Simulation summary

[r2SCAN] rhombohedral KYTe2 in R-3m: ΔH_f = -1.67 eV atom⁻¹
[r2SCAN+rVV10] Hg2Ta3Se6 in Pc: crystal density = 9.08 g/cc, formation energy ΔE_cp relative to the most competing phases = 11 meV per atom, cohesion energy = 4.64 eV atom⁻¹, density of states at the Fermi energy = 0.48 per eV per atom
[r2SCAN] cubic Co2MnAl in Fm-3m: bulk modulus K = 197 GPa
[r2SCAN+rVV10] rhombohedral SnTe: bulk modulus K = 37 GPa [experiment: SnTe (Fm-3m): bulk modulus 37.8 GPa (isotropic average of measured elastic constants)]
[r2SCAN] Ba3GaN3HF in P-1: magnetic moment = 0.00 μB per atom
[Boltzmann equation in r2SCAN, with Na's mass set to 132.9] triclinic NaAlTe2 in P-1, temperature: 300, mass of: Na, mass: 132.9: average frequency-normalised phonon broadening at room temperature from Boltzmann transport in r2SCAN with a modified mass for one element = 10.79 %
[r2SCAN, quasi-harmonic to first order] monoclinic ordered Sr0.25Ca0.75SnO3 in Pm: direction-averaged linear expansion coefficient α_L(300 K) computed with the r2SCAN functional = 8.1 ×10⁻⁶ K⁻¹, r²SCAN mean coefficient of linear thermal expansion (CLTE) between 300 and 1000 K = 9.5 ×10⁻⁶ K⁻¹, mode-averaged Grüneisen parameter at room temperature calculated with the r²SCAN functional = 1.49, constant-volume thermal pressure coefficient at room temperature from the r2SCAN functional = 3.88 MPa/K, r2SCAN a-axis CTE at room temperature = 12.0 ×10⁻⁶ K⁻¹, r2SCAN b-axis CTE at room temperature = 10.8 ×10⁻⁶ K⁻¹
[Boltzmann equation in r2SCAN+rVV10, with Cs's mass set to 39.1] Cs2CdSnSe4 in C2/c, temperature: 300, mass of: Cs, mass: 39.1: wave-like tunneling fraction of the lattice thermal conductivity at room temperature from the Boltzmann transport equation in r2SCAN with the mass of one element altered = 48.69 %, 4-phonon to total scattering rate ratio τ_4ph⁻¹/τ_tot⁻¹ for heat-carrying modes with one element's mass rescaled (phonon BTE, r2SCAN, 300 K) = 27.1 %, mean free path Λ_50 at which the normalized cumulative κ_lat reaches 0.5 (r²SCAN BTE, one element's mass modified, T = 300 K) = 13.8 nm, κ_ph,a (300 K, r2SCAN BTE, modified mass for one atomic species) = 0.35 W m-1 K-1, phonon thermal conductivity along the b axis at room temperature from r²SCAN Boltzmann transport calculations with the mass of one atomic species modified = 0.34 W m-1 K-1, r²SCAN Boltzmann transport lattice thermal conductivity κ_lat along c at room temperature with an artificial mass for one element = 0.23 W m-1 K-1
[r2SCAN] rhombohedral Y3ScO6(11-23) surface in R-3: surface energy per unit area = 1.40 J m⁻²
[r2SCAN] cubic Mn3Si in Fm-3m: crystal density = 7.12 g/cc, formation energy ΔE_cp relative to the most competing phases = 80 meV per atom, cohesion energy = 3.79 eV atom⁻¹, density of states at the Fermi energy = 0.52 per eV per atom [experiment: density 6.6 g/cm³ (cubic)]
[r2SCAN] wilkmanite (Ni3Se4) in C2/m: shear modulus μ = 37 GPa, E-modulus = 96 GPa
[r2SCAN+rVV10] rhombohedral (NO)F·3HF in R3: magnetic moment = 0.00 μB per atom
[r2SCAN] cubic Gd3Al5O12 in Ia-3d (remark: without LO-TO splitting): highest phonon wavenumber at q = 0 (without LO–TO splitting) = 850 cm⁻¹
[r2SCAN] orthorhombic Zr3GeO(130) surface in Cmcm: work function = 3.64 eV
[r2SCAN+D4] trigonal ordered Ta0.75Nb0.25Te2 in P-3m1: shear modulus μ = 22 GPa, E-modulus = 53 GPa
[r2SCAN] tetragonal MgZr4C4O in I4/m: ΔH_f = -1.19 eV atom⁻¹